First-principles data

## As2S3, 2D sheet
PBEsol results
mean distance to the nearest neighbour: 2.264 Å
height between the outermost atoms: 4.889 Å
lattice constant a: 5.318 Å
lattice constant b: 8.124 Å
mean distance from the S site to its 2 nearest neighbours: 2.281 Å

## rhombohedral BaCaF4 (No. 166)
PBE results
formation energy: -3.8 eV/atom

## tetragonal CaSn2ZnO4 (No. 107)
PBE+D3 results
hole mass (harmonic mean over directions): 1.658 m_e

## CaMgCuS3 (P-62m)
PBE results
formation energy: -1.0 eV/atom

## cubic CsPbBr3 (Pm-3m), at 3 GPa
HSE06+D3(BJ) results
computed band gap: 1.5 eV

## orthorhombic TlGaSeTe (No. 69)
PW91 results
hole mass (harmonic mean over directions): 0.376 m_e

## tetragonal PbTiO3 (No. 99), biaxial ε∥ = +1.2%, (001) plane
r2SCAN results
energy relative to the unstrained cell: 1.358 meV/atom
mean in-plane stress, positive in tension: 1.317 GPa

## tetragonal Ti2V8MnBi5 (No. 97)
PBE results
computed gap between filled and empty bands at the mesh's k-points, which can be wider than the band gap (0 if under 0.1 eV): 0.00 eV

## orthorhombic SrBiO2I (No. 63), uniaxially strained by -1.5% along [100], zero transverse strain
HSE06@PBE results
computed smallest direct gap: 4.291 eV

## monoclinic PtSn2Nb2S10 (No. 8)
PBE+D3(BJ) results
volume: 21 Å³/atom

## orthorhombic CdZn3O4 (No. 38), at the lattice parameters of MgZn3O4
WC results
computed smallest direct gap: 0.431 eV
measured: CdZn3O4 (alloy, P63mc): band gap 2.46 eV (film, near-band-edge luminescence)

## Si (C2/m)
PBEsol results
remark: without LO-TO splitting
highest zone-center phonon: 533 cm-1
measured: Si (diamond cubic, Fd-3m): highest zone-centre phonon 520 cm⁻¹ (single crystal, micro-Raman)